{"formula": "La₁₂Ni₅In", "sg": "Immm", "case": "no spin", "xc": "r²SCAN", "average volume per atom [Å3/atom]": 29.0}
{"formula": "Tm₅RuIn₄", "sg": "P4/mmm", "xc": "r²SCAN", "average volume per atom [Å3/atom]": 23.9}
{"formula": "Gd₃YO₆", "sg": "Ia3̄", "xc": "r²SCAN", "average volume per atom [Å3/atom]": 15.6}
{"formula": "calcium pyroantimonate (Ca₂Sb₂O₇)", "sg": "Imma", "xc": "r²SCAN", "average volume per atom [Å3/atom]": 12.7, "measured": "Ca2Sb2O7 (Fd-3m): volume = 12.27 Å³/atom (diffraction)"}
{"formula": "iron metagermanate clinopyroxene", "xc": "r2SCAN+U", "average volume per atom [Å3/atom]": 11.5, "measured": "volume = 11.36 Å³/atom (diffraction)"}
{"formula": "ZrPtGe", "sg": "F4̄3m", "xc": "HSE06", "average volume per atom [Å3/atom]": 19.4, "measured": "ZrPtGe (Pnma): volume = 16.91 Å³/atom (295 K, diffraction)"}
{"formula": "BaMo₆Se₈ Chevrel phase", "xc": "r²SCAN", "average volume per atom [Å3/atom]": 22.5}
{"formula": "Ag₂CdSiO₄", "sg": "I4̄", "xc": "r²SCAN", "average volume per atom [Å3/atom]": 13.3}
{"formula": "Li₂MnV₃O₈", "sg": "R3", "xc": "HSE06", "average volume per atom [Å3/atom]": 10.3}
{"formula": "orthorhombic strontium molybdenum trioxide", "xc": "r²SCAN", "average volume per atom [Å3/atom]": 12.6}
{"formula": "CaPrNi2O6", "sg": "Pmn21", "xc": "r²SCAN", "average volume per atom [Å3/atom]": 10.6}
{"formula": "BiSbSe₃", "sg": "Pnma", "xc": "HSE06+D3", "average volume per atom [Å3/atom]": 26.0}